Calculated properties

| Compound | Space group | System | Theory | V/N [Å³/atom] | measured |
|---|---|---|---|---|---|
| Hf3TiO8 | Pmm2 | - | DFT (PBE) | 11 | - |
| TaMoSe4 | P-6m2 | -1.2% uniaxial strain along [1-100] | PBE+D3(BJ) | 20 | - |
| Ti2NbVS8 | Pmmm | - | DFT (LDA) | 18 | - |
| GeSi3C3Sn | Pm | - | DFT (LDA) | 13 | - |
| trigonal BiTaC$_2$ (bismuth tantalum carbide) | P3m1 | - | DFT (LDA) | 17 | - |
| cubic Al | I$\bar{4}$3d | - | SevenNet-l3i5 (machine-learned potential) | 18 | Al (Fm-3m): volume 16.60 Å³/atom (diffraction) |
| NbCr3Ni2C | Fd-3m | - | DFT (PBE) | 12 | - |
| tetragonal NbAs (niobium arsenide) | I4$_1$md | +1% (001) biaxial strain | DFT (PBEsol) | 17 | unstrained NbAs (I41md): volume 17.39 Å³/atom (diffraction) |
| monoclinic ZrGePbO$_6$ | P2 | - | PET-OMAD-S+D3(BJ) (machine-learned potential) | 22 | - |
| GaAl2PAs2 | I-4m2 | +1% biaxial strain in the (001) plane | DFT (r2SCAN) | 22 | - |
| monoclinic Bi$_4$Ti$_3$O$_{12}$ (bismuth titanium oxide) | C2/m | at a pressure of 4 GPa | DFT (PBE) | 13 | Bi4Ti3O12 (Fmmm) at ambient pressure: volume 12.97 Å³/atom (diffraction) |
| tetragonal Ca$_2$AlTaO$_6$ (calcium aluminum tantalum oxide) | I4/m | - | MACE-MPA-0 (machine-learned potential) | 11 | - |
| monoclinic In$_4$GaAlAs$_5$P | Cm | - | PET-OMat-S (machine-learned potential) | 27 | - |
| trigonal Ga$_3$As$_2$Sb | P3m1 | - | DFT (PBEsol) | 25 | - |
| rhombohedral V$_2$WTa$_2$C$_5$ (vanadium tungsten tantalum carbide) | R$\bar{3}$m | - | DFT (PBE) | 10 | - |
| orthorhombic Eu$_2$CoB$_{10}$ (europium cobalt boride) | Pbam | - | PBE+U | 10 | - |
| La2ScAlO6 | I4/m | +1% uniaxial strain along [100] | MACE-MPA-0 (machine-learned potential) | 12 | - |
| rhombohedral TiHfSiN | R3m | - | DFT (PBEsol) | 14 | - |
| La3Ni2O7 | Cmcm | - | PBE+U | 13 | volume 12.56 Å³/atom (diffraction) |
| calcite-type GaBO$_3$ | - | - | MACE-MPA-0 (machine-learned potential) | 9 | volume 8.53 Å³/atom (100 K, diffraction) |
| orthorhombic ZrTi$_4$N$_5$ (zirconium titanium nitride) | Immm | at a pressure of 3 GPa | DFT (PBEsol) | 10 | - |
| monoclinic AuB$_3$As$_3$ | Pm | - | GFN1-xTB (tight binding) | 18 | - |
| nevskite (BiSe) | P-3m1 | - | GFN1-xTB (tight binding) | 27 | BiSe (Fm-3m): volume 26.87 Å³/atom (diffraction) |
| tetragonal Ga$_3$AsSb$_2$ | I$\bar{4}$m2 | +3% (001) biaxial strain | LAK | 29 | - |